{"formula": "InGa₂N₃", "sg": "No. 8", "case": "neutral point defect V_Ga (site 1 of 4), 24-atom supercell", "xc": "GGA-PBE", "theoretical occupied-unoccupied gap [eV]": 0.062}
{"formula": "alpha-sodium molybdate", "case": "vanadium atom occupying a Mo lattice site, 1 of 8 replaced", "xc": "r²SCAN", "energy of substitution [eV]": 1.5}
{"formula": "NbWS2Se2", "sg": "Cm", "case": "P substituting for S (next to 2 Nb and 1 W), 1 in 12", "xc": "PBE+D3(BJ)", "unit cell dimension a [Å]": 12.15, "b lattice parameter [Å]": 3.300, "lattice parameter c [Å]": 5.720, "average distance from the dopant site to its 3 nearest neighbors [Å]": 2.430, "ΔV/V (per-atom volumes) [%]": -0.231}
{"formula": "KCrSbAsS₇", "sg": "No. 1", "xc": "r²SCAN", "maximum spin magnetic moment on a single atom [μ_B]": 2.853}
{"formula": "Sc4InN5", "sg": "R-3m", "case": "neutral N vacancy (site 1 of 3), 30-atom cell, from the pure elements", "xc": "rev-vdW-DF2", "remark": "doubtful: it includes the strain energy of another functional's geometry", "formation energy [eV]": 3.9}
{"formula": "LaBiOSe₂", "sg": "No. 129", "case": "(101) slab, 7.9 Å thin film", "xc": "PBE+D3(BJ)", "remark": "doubtful: the gap is so narrow that the bands may be crossed or inverted", "theoretical bandgap [eV]": 0.0}
{"formula": "Sb2SSeTe", "sg": "Pm", "xc": "r²SCAN+D3(BJ)", "remark": "doubtful: the gap is so narrow that the bands may be inverted", "directionally averaged hole effective mass (harmonic mean) [m0]": 0.134}
{"formula": "CaMgSi", "sg": "Pnma", "xc": "HSE", "theoretical bandgap [eV]": 0.2, "lab value": "band gap = 0.26 eV (photoemission)"}
{"formula": "hcp silver", "sg": "No. 194", "case": "(0001) slab, 9.5 Å thin film", "xc": "r²SCAN", "remark": "doubtful: it includes the strain energy of another functional's geometry", "surface energy γ [J/m^2]": 0.9, "lab value": "Ag (Fm-3m): mean surface energy = 1.14 J/m²"}
{"formula": "Ta2NbSi6", "sg": "C222", "case": "(001) surface, 13.1 Å film", "xc": "WC", "density of states N(E) averaged over approximately EF ± 0.2 eV [states/eV per atom]": 0.648}
{"formula": "chromium disilicide", "sg": "No. 139", "case": "neutral point defect Hᵢ, 27-atom supercell", "xc": "GGA-PBE", "greatest distance moved by any host atom [Å]": 0.159}
{"formula": "cesium fluorosilicate", "sg": "No. 225", "case": "neutral point defect V_F, 36-atom supercell", "xc": "WC", "net spin magnetic moment per cell [μ_B]": 1, "maximum spin magnetic moment on a single atom [μ_B]": 0.526}
{"formula": "indium(I) chloride", "sg": "No. 63", "case": "(001) slab, 15.8 Å thin film", "xc": "r²SCAN", "mean nearest-neighbour distance [Å]": 2.805, "extent of the slab's atomic coordinates along the surface normal [Å]": 13.04, "shortest interatomic distance [Å]": 2.711}
{"formula": "ceria (cerium dioxide)", "case": "(111) slab, 6.3 Å thin film", "xc": "r²SCAN", "electron affinity [eV]": 4.4, "lab value": "CeO2 (Fm-3m): electron affinity = 4 eV (from conduction band minimum versus vacuum)"}
{"formula": "YScTa₂O₈", "sg": "No. 1", "xc": "GGA-PBEsol", "static dielectric constant": 23}
{"formula": "CoNiSi₄", "sg": "No. 12", "case": "(100) slab, 6.2 Å thin film", "xc": "GGA-PBE", "remark": "doubtful: it includes the strain energy of another functional's geometry", "surface energy γ [J/m^2]": 1.2}
{"formula": "Ga₂PAs", "sg": "No. 31", "case": "(100) slab, 7.9 Å thin film", "xc": "HSE06@PBE", "electron affinity [eV]": 3.5}
{"formula": "Ge₂SiC", "sg": "No. 156", "case": "point defect Mg_Si, 1 of 9 replaced", "xc": "PET-OMat-S (machine-learned potential)", "energy of substitution [eV]": 0.9}
{"formula": "Fe3Ni2", "sg": "Immm", "case": "(001) surface, 13.3 Å film", "xc": "MEAM (force field)", "surface energy γ [J/m^2]": 2.2}
{"formula": "CdHgZn2S4", "sg": "P3m1", "case": "under +2.4% of biaxial strain in the (0001) plane", "xc": "GGA-PBE", "theoretical largest Eg near the Fermi energy [eV]": 0.805, "theoretical occupied-unoccupied gap [eV]": 0.805}
{"formula": "HfZrBr₃Cl₅", "sg": "No. 1", "xc": "optB88-vdW", "excess enthalpy over a mechanical mixture of P2 HfZrCl₈ and P2 HfZrBr₈ [meV per atom]": 3.062}
{"formula": "L12 Fe3Pt", "sg": "Pm-3m", "xc": "SevenNet-0 (machine-learned potential)", "V/N [Å3/atom]": 13, "lab value": "volume = 14.49 Å³/atom (diffraction)"}
{"formula": "γ-TaNO", "case": "(100) slab, 12.4 Å thin film", "xc": "GGA-PBEsol", "IP [eV]": 6.9}
{"formula": "antifluorite sodium selenide", "case": "(110) slab, 14.5 Å thin film", "xc": "HSE06@PBE", "theoretical bandgap [eV]": 2.8}